Q: What does GW (G0W0 from PBE) give for InAlPAs (space group Pmm2)?
A: The calculated Eg is 1.64 eV.

Task: estimate the DFT-PBE result for Pb2GeSn (space group P3m1, no. 156).
Answer: volume 35.0 Å³ per atom

Task: estimate the MACE-MPA-0 (machine-learned potential) result for ScTaO4 (space group Pnc2) (+1.6% uniaxial strain along [001], other dimensions held).
Answer: frequency of the lowest Γ-point optical mode (negative values denote imaginary frequencies) 119.1 cm^-1

Q: What does rev-vdW-DF2 give for GeBi2Sb2Te7 (space group P3m1) (+1.5% biaxial strain in the (0001) plane)?
A: The lattice constant a is 4.411 angstrom, the lattice parameter c is 23.43 angstrom, the mass density is 6.843 g/cc, the mean nearest-neighbour (NN) spacing is 3.071 angstrom, the shortest Sb–X distance (X in the first shell) is 3.048 angstrom and the largest Sb–ligand distance in the first coordination shell is 3.211 angstrom.

Q: What does PET-OMat-S (machine-learned potential) give for Ga4Al4N7As (space group Cm, no. 8)?
A: The Debye temperature from elastic constants is 613.2 K.

Q: What does DFT-PBE give for stishovite (silica) (at 9 GPa)?
A: The calculated lowest direct bandgap is 5.489 eV.
Measurements on SiO2 (P42/mnm) at ambient pressure find an optical gap of 8.75 eV (single crystal, 290 K, optical absorption threshold).

Task: estimate the MS2 result for Ca2SnPI3 (space group P4/mmm).
Answer: volume 33.8 Å³ per atom

Task: estimate the DFT-PBEsol result for Pd2CoNiSn2Si2 (space group Pm, no. 6).
Answer: E_f -0.35 eV atom⁻¹

Task: estimate the DFT-PBEsol result for SnSi7C8 (space group P3m1, no. 156).
Answer: volume 11.0 Å³ per atom

Q: What does MACE-MPA-0 (machine-learned potential) give for ScTaGeO (space group P-6m2, no. 187)?
A: The Voigt–Reuss–Hill shear modulus is 53.23 GPa, the Young's modulus (Voigt–Reuss–Hill average) is 143.0 GPa, the C11 is 232.3 GPa, the C12 is 103.7 GPa, the C13 is 123.1 GPa and the C33 is 203.1 GPa.

Q: What does AM05 give for FeSi-type ruthenium monosilicide (space group P213, no. 198)?
A: The volume is 12.8 Å³ per atom.

Q: What does DFT-PBEsol give for RbYOTe (space group Pmm2, no. 25) (-1.5% biaxial strain in the (001) plane)?
A: The strain-induced change in total energy is 2.443 meV atom⁻¹ and the half-trace of the in-plane stress tensor (compression negative) is -0.756 GPa.

Q: What does DFT (LDA) give for Hf3VS8 (space group P2/m)?
A: The net magnetization is 0.08 μ_B/atom.

Task: estimate the DFT-PBEsol result for GaAl2As3 (space group P3m1) (+0.5% biaxial strain in the (0001) plane).
Answer: calculated Eg 0.98 eV

Task: estimate the HSE06@PBE result for Cs2CdSnBr5Cl (space group Amm2) (at 6 GPa).
Answer: calculated lowest direct bandgap 1.764 eV

Task: estimate the GW (G0W0 from PBE) result for α-PbO2-type tin dioxide (-2.25% uniaxial strain along [100]).
Answer: calculated lowest direct bandgap 2.760 eV
Experimentally, SnO2 (Pbcn) has a band gap of 3.74 eV (film, optical transmission).

Task: estimate the PET-MAD-S 1.6 (machine-learned potential) result for GeSc2Te4 (space group I-4m2).
Answer: volume 29.5 Å³ per atom

Task: estimate the AM05 result for Co2NiCu (space group R3m, no. 160) (+1.6% biaxial strain in the (10-10) plane).
Answer: net magnetization 0.91 μ_B/atom

Task: estimate the PBE+D3(BJ) result for WSSe (space group P-3m1, no. 164) (+3% biaxial strain in the (0001) plane, other dimensions held).
Answer: mean nearest-neighbour (NN) spacing 2.474 angstrom, shortest W–X distance (X in the first shell) 2.436 angstrom and largest W–ligand distance in the first coordination shell 2.550 angstrom

Task: estimate the DFT-PBE result for InAuS3 (space group C2/c, no. 15) (+2.4% biaxial strain in the (100) plane).
Answer: largest In–ligand distance in the first coordination shell 2.945 angstrom and strain component in the direction normal to (100) -2.051 %

Q: What does PBE+U give for K2LiMn3F12 (space group C2/m, no. 12)?
A: The volume is 15.5 Å³ per atom.

Task: estimate the DFT-PBEsol result for Ag3Cu5O4 (space group Cm, no. 8) (remark: doubtful: the k-points may have missed a band edge, or a crossing of bands).
Answer: average electron effective mass 0.99 m_0

Q: What does HSE06@PBE give for CdZn3S4 (space group P3m1, no. 156) (+6.75% shear strain between [0001] and [11-20])?
A: The calculated lowest direct bandgap is 2.453 eV.
Measurements on Cd0.25Zn0.75S (alloy, P63mc) find a band gap of 3.2 eV (film, optical absorption).

Q: What does DFT-PBE give for Na2TaNbO6 (space group R3)?
A: The static k value is 64.0.